Calculated properties

We ran DFT-PBEsol on CaYPd2Sn2 (P-3m1) and found that its volume is 21.9 Å³/atom.
When TaWMo<sub>2</sub>Co<sub>12</sub> (P-6m2, hexagonal) (biaxial ε<sub>∥</sub> = -1%, (0001) plane) is calculated with MACE-MPA-0 (machine-learned potential), the volume is 11.5 Å³/atom.
We ran SevenNet-0 (machine-learned potential) on Ru6Al4SiGe (C2/m) and found that its volume is 13.4 Å³/atom.
We ran DFT-r2SCAN on CaRuPb<sub>2</sub>O<sub>6</sub> (R-3, rhombohedral) (uniaxial strain ε = +3% along [1-100]) and found that its volume is 13.9 Å³/atom.
We ran MACE-MPA-0 (machine-learned potential) on Na2LiNiH6 (Fm-3m) (at 3 GPa) and found that its volume is 8.6 Å³/atom.
We ran DFT-r2SCAN on B2 BaSe and found that its volume is 31.5 Å³/atom. As measured, BaSe (Fm-3m) has a volume of 35.94 Å³/atom (diffraction).
We ran PET-OMat-S (machine-learned potential) on GeSi<sub>5</sub> (P3m1, trigonal) and found that its volume is 20.9 Å³/atom.
When MgNi<sub>2</sub> (Fd-3m, cubic) is calculated with WC, the volume is 12.8 Å³/atom. Experiment gives MgNi2 (P63/mmc) a volume of 13.29 Å³/atom (diffraction).